Simulation summary

1. Mn2OCl2 (space group No. 70): r2SCAN+U volume 18 Å^3/atom
2. Ag5TeSe6 (space group No. 12): r2SCAN meta-GGA volume 22 Å^3/atom
3. red copper oxide (Cu2O) (space group No. 141): r2SCAN meta-GGA volume 12 Å^3/atom; vs experiment: Cu2O (Pn-3m): volume 12.96 Å³/atom (diffraction)
4. RbLiAg2Br4 (space group No. 23): r2SCAN+rVV10 volume 28 Å^3/atom
5. LiAg2ScF6 (space group No. 14): r2SCAN meta-GGA volume 12 Å^3/atom
6. Hf3Cu4Ga2 (space group No. 12): r2SCAN meta-GGA volume 16 Å^3/atom
7. LaMnCo2 (space group No. 166): r2SCAN meta-GGA volume 20 Å^3/atom
8. Ca3ScPt4 (space group No. 123): r2SCAN meta-GGA volume 20 Å^3/atom
9. Eu(OH)Cl (space group No. 186): r2SCAN meta-GGA volume 18 Å^3/atom
10. C8H20N6NiS2 (space group P-1): r2SCAN+rVV10 volume 9 Å^3/atom; vs experiment: volume 9.28 Å³/atom (180 K, diffraction)
11. CsAuF3 (space group No. 12): r2SCAN meta-GGA volume 21 Å^3/atom
12. Mg6ZrS8 (space group No. 225): r2SCAN meta-GGA volume 19 Å^3/atom